At the r²SCAN level, ZnMgGeSiN4 (P1) shows a calculated density of 4.661 g cm⁻³, a mean nearest-neighbour (NN) spacing of 1.844 angstrom, an a-axis lattice constant of 5.087 angstrom, a b-axis lattice constant of 5.363 angstrom, a c of 6.436 angstrom and an average distance between Zn and its 4 nearest neighbours of 2.055 angstrom.
At the GGA-PBE level, ordered W0.5Mo0.5Si2(100) surface (C2/m) (7.8 Å thick film) shows a work function φ of 4.45 eV.
At the HSE06@PBE level, ordered ZnSe0.5S0.5 (P-4m2) shows a calculated largest energy gap near the Fermi level of 2.671 eV and a calculated E_LUMO − E_HOMO of 2.671 eV.
According to PBE+D3(BJ), neutral S on the Sb site (6-fold site) in Sb2SSeTe (R3m) (35 atoms per supercell) has an average outward movement of the atoms coordinating the defect site of -0.017 angstrom and a largest displacement of a host atom of 0.216 angstrom.
At the LDA level, L12 In3Sc(111) surface (5.1 Å thick film) shows a calculated VBM–CBM gap of 0.00 eV.
At the SevenNet-0 (machine-learned potential) level, GeSiCSn (Cm) shows an E_form of 0.40 eV/atom.
At the rev-vdW-DF2 level, CrPt3Se8 (P2/m) shows an average volume per atom of 20.5 Å³/atom.
According to r²SCAN+D3(BJ), Ga3ScC3(11-20) surface (P-6m2) (3.4 Å thick film) has a work function φ of 3.87 eV.
According to r²SCAN, the neutral Ta vacancy in Ti2TaNbSi4 (Pmmm) (vs. pure elements, 32 atoms/cell) has a defect formation energy of 1.90 eV.
According to HSE, a two-dimensional structure of BiSbSeTe2 (R3m) (number of layers: 1) has a calculated VBM–CBM gap of 1.14 eV.
At the GGA-PBE level, AlScYN3(11-20) surface (P3m1) (4.8 Å thick film) shows an electron affinity of 2.54 eV.
According to GGA-PBE, Y3Si2I (P-3m1) has a DOS within ~0.2 eV of EF of 0.314 states/eV per atom.
According to SevenNet-l3i5 (machine-learned potential), the neutral P vacancy (4-fold site) in niobium diphosphide (C2/m) (P-rich limit, 36-atom supercell) has a defect formation energy of 2.13 eV.
According to GGA-PBE, cristobalite-type germania (P41212) has an average volume per atom of 15.8 Å³/atom. As measured, GeO2 (P42/mnm) has a volume of 9.26 Å³/atom (diffraction).
According to GGA-PBE, the (110) surface of TiS2 (I-42d) (9.5 Å film) has a valence band maximum below the vacuum level of 6.46 eV.
At the MACE-MPA-0+D3(BJ) (machine-learned potential) level, InSbSeTe2 (R3m) shows an average volume per atom of 29.0 Å³/atom.
According to PET-OMat-S (machine-learned potential), a neutral N vacancy (site 5 of 5) in Ga4Al2N5P (P3m1) (36-atom cell, from the pure elements) has a defect formation energy of 4.36 eV.
At the r²SCAN+D3(BJ) level, a neutral W vacancy in WSeTe (P63mc) (24-atom cell) shows a calculated E_LUMO − E_HOMO of 0.000 eV.
At the GGA-PBEsol level, S incorporated on the P sublattice (site 4 of 5) in B6P5As (Cm) (1 out of 15) (remark: doubtful) shows an energy of substitution of 1.54 eV.
According to GGA-PBEsol, tetragonal chromium monoboride(110) surface (I41/amd) (6.1 Å thick film) (remark: doubtful) has a work function φ of 5.11 eV. Experiment gives CrB (Cmcm) a work function of 3.02 eV (extrapolated to 0 K from linear high-temperature dependence).
According to GGA-PBEsol, Sb incorporated on the S sublattice (site 4 of 4) in SnHfS4 (P21) (1 out of 16) has an average nearest-neighbor distance at the 3-coordinate dopant site of 2.540 angstrom and a relative variation of the volume per atom of 11.20 %.
According to SevenNet-0 (machine-learned potential), Ga incorporated on the Al sublattice (11-fold site) in Al3Pt2 (P-3m1) (-0.8% biaxial strain in the (0001) plane, 1/27 doping) has an energy of substitution of 0.55 eV.
According to PET-OMat-S (machine-learned potential), Ge substituting for Bi in Na3BiO4 (P2/c) (1 in 4) has an energy of substitution of -0.64 eV.
According to GGA-PBEsol, Sn2CuCo(11-20) surface (P-3m1) (8.0 Å thick film) has a DOS within ~0.2 eV of EF of 0.780 states/eV per atom.